Simulation summary

formula, space group, case, functional, result, observed
TiVO₄, I4̄m2, uniaxial [001] strain of -0.5%, GGA-PBE, cell length a 3.775 angstrom; c-axis length 9.515 angstrom; density ρ 3.987 g/cm³; mean nearest-neighbour (NN) spacing 1.929 angstrom; smallest first-neighbour distance of vanadium 1.922 angstrom; distance from vanadium to the furthest atom in its first coordination sphere 1.948 angstrom, -
ZrTi₃Si₄, Pm, (001) in-plane biaxial strain of +1%, r²SCAN, cell length a 5.136 angstrom; b lattice parameter 3.711 angstrom; c-axis length 6.599 angstrom; density ρ 4.584 g/cm³; mean nearest-neighbour (NN) spacing 2.520 angstrom; smallest first-neighbour distance of titanium 2.575 angstrom, -
Ga₅AlN₆, P3m1, -, GGA-PBEsol, cell length a 3.170 angstrom; c-axis length 15.46 angstrom; density ρ 5.673 g/cm³; mean nearest-neighbour (NN) spacing 1.931 angstrom; smallest first-neighbour distance of nitrogen 1.896 angstrom; distance from nitrogen to the furthest atom in its first coordination sphere 1.958 angstrom, -
InGaN₂, P3m1, pressurized to 8 GPa, GGA-PBE, cell length a 3.332 angstrom; c-axis length 5.474 angstrom; density ρ 6.707 g/cm³; mean nearest-neighbour (NN) spacing 1.984 angstrom; smallest first-neighbour distance of indium 2.091 angstrom; distance from indium to the furthest atom in its first coordination sphere 2.154 angstrom, -
ZrTiN2, R-3m, +1.6% biaxial strain in the (0001) plane, GGA-PBE, cell length a 3.187 angstrom; c-axis length 30.27 angstrom; density ρ 6.253 g/cm³; mean nearest-neighbour (NN) spacing 2.219 angstrom; smallest first-neighbour distance of zirconium 2.272 angstrom; distance from zirconium to the furthest atom in its first coordination sphere 2.282 angstrom, -
Bi₃SbTe₆, R3m, -, r2SCAN+D3(BJ), cell length a 4.366 angstrom; c-axis length 62.47 angstrom; density ρ 7.313 g/cm³; mean nearest-neighbour (NN) spacing 3.079 angstrom, -
LiFe₆Ge₃Si, R3m, uniaxial [0001] strain of -3.6%, GGA-PBE, cell length a 5.032 angstrom; c-axis length 18.65 angstrom; density ρ 7.164 g/cm³; mean nearest-neighbour (NN) spacing 2.394 angstrom; smallest first-neighbour distance of lithium 2.361 angstrom; distance from lithium to the furthest atom in its first coordination sphere 2.363 angstrom, -
GeC, P63/mmc, at 1.5 GPa, r2SCAN+D3(BJ), cell length a 3.204 angstrom; c-axis length 6.941 angstrom; density ρ 4.554 g/cm³; mean nearest-neighbour (NN) spacing 1.850 angstrom; smallest first-neighbour distance of germanium 1.850 angstrom; distance from germanium to the furthest atom in its first coordination sphere 1.850 angstrom, -
RuNiAl4, I4/mmm, -1.5% biaxial strain in the (001) plane, GGA-PBEsol, cell length a 5.840 angstrom; c-axis length 5.449 angstrom; density ρ 4.785 g/cm³; mean nearest-neighbour (NN) spacing 2.473 angstrom; smallest first-neighbour distance of nickel 2.473 angstrom; distance from nickel to the furthest atom in its first coordination sphere 2.724 angstrom, -
NaMnF4, P21/c, +2% biaxial strain in the (001) plane, GGA-PBE, cell length a 5.938 angstrom; b lattice parameter 5.098 angstrom; c-axis length 5.824 angstrom; density ρ 3.066 g/cm³; mean nearest-neighbour (NN) spacing 1.942 angstrom; smallest first-neighbour distance of manganese 1.851 angstrom, "NaMnF4 (P21/c): a = 5.736, b = 4.892, c = 5.748 Å (single crystal, single-crystal X-ray diffraction, on the paper's own axes)"
HfTiO₄, C2/m, (001) in-plane biaxial strain of -1.6%, GGA-PBEsol, cell length a 10.58 angstrom; b lattice parameter 3.816 angstrom; c-axis length 7.788 angstrom; density ρ 6.509 g/cm³; mean nearest-neighbour (NN) spacing 1.957 angstrom; smallest first-neighbour distance of titanium 1.939 angstrom, unstrained HfTiO4 (Pbcn): density 7.21 g/cm³
Li₃AgCl₃Br, I4mm, uniaxial [110] strain of -1%, GGA-PBE, cell length a 5.143 angstrom; c-axis length 12.34 angstrom; density ρ 3.204 g/cm³; mean nearest-neighbour (NN) spacing 2.513 angstrom; smallest first-neighbour distance of chlorine 2.399 angstrom; mean strain normal to the load axis 0.412 %, -
CdHgTe₂, P3m1, uniaxial [112̄0] strain of -3%, r²SCAN, cell length a 4.655 angstrom; c-axis length 7.649 angstrom; density ρ 6.726 g/cm³; mean nearest-neighbour (NN) spacing 2.829 angstrom; smallest first-neighbour distance of mercury 2.833 angstrom; distance from mercury to the furthest atom in its first coordination sphere 2.846 angstrom, -
3R-MoSe₂, -, (0001) in-plane biaxial strain of +2%, PBE+D3(BJ), cell length a 3.349 angstrom; c-axis length 18.75 angstrom; density ρ 6.943 g/cm³; mean nearest-neighbour (NN) spacing 2.541 angstrom; smallest first-neighbour distance of molybdenum 2.541 angstrom; distance from molybdenum to the furthest atom in its first coordination sphere 2.542 angstrom, "unstrained MoSe2 (3R, R3m): a = 3.292, c = 19.392 Å; unstrained MoSe2 (hexagonal, P63/mmc): density 6.9806 g/cm³ (single crystal)"
NaMoO₂, R3̄m, -, GGA-PBEsol, cell length a 2.826 angstrom; c-axis length 17.73 angstrom; density ρ 6.133 g/cm³; mean nearest-neighbour (NN) spacing 2.160 angstrom, "a = 2.92, c = 17.12 Å (α-NaFeO2 type)"
TaVN₂, P4/mmm, pressurized to 2.5 GPa, GGA-PBEsol, cell length a 3.007 angstrom; c-axis length 4.240 angstrom; density ρ 11.26 g/cm³; mean nearest-neighbour (NN) spacing 2.120 angstrom; smallest first-neighbour distance of tantalum 2.120 angstrom; distance from tantalum to the furthest atom in its first coordination sphere 2.126 angstrom, -
InSc₃O₆, Pm, -, r²SCAN, cell length a 5.966 angstrom; b lattice parameter 3.448 angstrom; c-axis length 6.451 angstrom; density ρ 4.548 g/cm³; mean nearest-neighbour (NN) spacing 2.063 angstrom; cell angle beta (conventional cell) 108.0 deg, -
YAl5N6, P-3m1, at 12 GPa, r²SCAN, cell length a 2.918 angstrom; c-axis length 14.37 angstrom; density ρ 4.825 g/cm³; mean nearest-neighbour (NN) spacing 2.045 angstrom; smallest first-neighbour distance of nitrogen 2.010 angstrom; distance from nitrogen to the furthest atom in its first coordination sphere 2.270 angstrom, -
Mg₄CuGaO₆, P2/m, pressurized to 8 GPa, GGA-PBEsol, cell length a 5.154 angstrom; b lattice parameter 2.968 angstrom; c-axis length 7.160 angstrom; density ρ 4.957 g/cm³; mean nearest-neighbour (NN) spacing 2.005 angstrom; smallest first-neighbour distance of gallium 1.909 angstrom, -
HfTiS₄, P3̄m1, uniaxial [0001] strain of +2.4%, PBE+D3(BJ), cell length a 3.490 angstrom; c-axis length 11.54 angstrom; density ρ 4.837 g/cm³; mean nearest-neighbour (NN) spacing 2.479 angstrom; smallest first-neighbour distance of titanium 2.441 angstrom; distance from titanium to the furthest atom in its first coordination sphere 2.441 angstrom, -
Hf₂N, P4₂/mnm, -, r²SCAN, cell length a 5.314 angstrom; c-axis length 3.241 angstrom; density ρ 13.46 g/cm³; mean nearest-neighbour (NN) spacing 2.222 angstrom; smallest first-neighbour distance of hafnium 2.222 angstrom; distance from hafnium to the furthest atom in its first coordination sphere 2.233 angstrom, -
trigonal GeSb₄Te₇, -, -, rev-vdW-DF2, cell length a 4.307 angstrom; c-axis length 23.57 angstrom; density ρ 6.371 g/cm³; mean nearest-neighbour (NN) spacing 3.032 angstrom, "a = 4.21, c = 23.65 Å (hexagonal), density 6.503 g/cm³ (trigonal, calculated from lattice parameters)"
K2Co2Zn4O7, Pnnm, -, PBE+U, cell length a 10.96 angstrom; b lattice parameter 11.09 angstrom; c-axis length 3.371 angstrom, -
In3Al2P3As2, Cm, +0.75% biaxial strain in the (001) plane, GGA-PBEsol, cell length a 13.69 angstrom; b lattice parameter 4.118 angstrom; c-axis length 10.03 angstrom; density ρ 4.358 g/cm³; mean nearest-neighbour (NN) spacing 2.449 angstrom; smallest first-neighbour distance of aluminum 2.372 angstrom, -